First-principles data

ordered PbSe0.8Te0.2 (R-3m) was studied in LDA, where its cell volume per atom equals 28.6 Å3/atom. Be4Se3O (Amm2) was studied in MACE-MPA-0 (machine-learned potential), where its wavenumber of the lowest-lying optical phonon at the Brillouin zone centre (negative if imaginary) equals -461.7 cm-1. Within LDA, Ga3N2P (I-4m2) (remark: without LO-TO splitting) is found to have a highest optical phonon frequency at Γ of 599 cm-1. RuLaBa2O6 (P-1) (at 8 gigapascals) was studied in PBEsol (remark: not the ground state; without LO-TO splitting), where its highest optical phonon frequency at Γ equals 777 cm-1. cubic titanium carbide ([110] axis strained uniaxially by +1.5%) was studied in HSE06, where its theoretical E_g equals 0.00 eV. Within AM05, ScRhZn2Cd2 (Imm2) is found to have a cell volume per atom of 16.6 Å3/atom. Al4GaAs4P (I-4m2) was studied in r2SCAN (remark: without LO-TO splitting), where its highest optical phonon frequency at Γ equals 438 cm-1. WScMg2O6 (C2/m) was studied in r2SCAN, where its DOS near E_F (about ±0.4 eV) equals 0.399 states/eV per atom and its frequency of the highest optical mode at Γ in the computed cell equals 779.6 cm-1. Ti2Ag2InGa (P-6m2) was studied in rVV10 (remark: doubtful: it includes the strain energy of another functional's geometry), where its formation enthalpy equals -0.01 eV/atom. Ti3SnCGe3 (P3m1) was studied in rMS-RPBEl, where its cell volume per atom equals 18.6 Å3/atom. Within r2SCAN, Sn2ZrBa3O9 (P-3m1) (remark: without LO-TO splitting) is found to have a highest optical phonon frequency at Γ of 775 cm-1. Within HSE06, In2AlB2As5 (Cm) is found to have a cell volume per atom of 20.5 Å3/atom. Pt4Cu (I4/m) (+0.8% isotropic strain within the (001) plane) was studied in PBEsol (remark: without LO-TO splitting), where its highest optical phonon frequency at Γ equals 185 cm-1. AlTi2 (I4/mcm) was studied in r2SCAN, where its DOS near E_F (about ±0.2 eV) equals 1.047 states/eV per atom, its intraband plasma frequency ω_p (isotropic average) equals 3.544 eV, its free-carrier plasma energy in the ab plane equals 3.031 eV, its c-axis unscreened plasma energy equals 4.394 eV, its mean ρ_0 × λ over crystal directions equals 11.66 10⁻¹⁶ Ω m² and its resistivity–mean free path product in the basal plane equals 14.69 10⁻¹⁶ Ω m². In experiments on unstrained LiZnN (F-43m), the volume is 9.67 Å³/atom (diffraction). Nowotny–Juza lithium zinc nitride ([111] axis strained uniaxially by -1%) was studied in PBEsol, where its cell volume per atom equals 9.5 Å3/atom. Pb5C4Ge (I-4m2) was studied in PET-MAD-S 1.6 (machine-learned potential), where its formation enthalpy equals 1.24 eV/atom.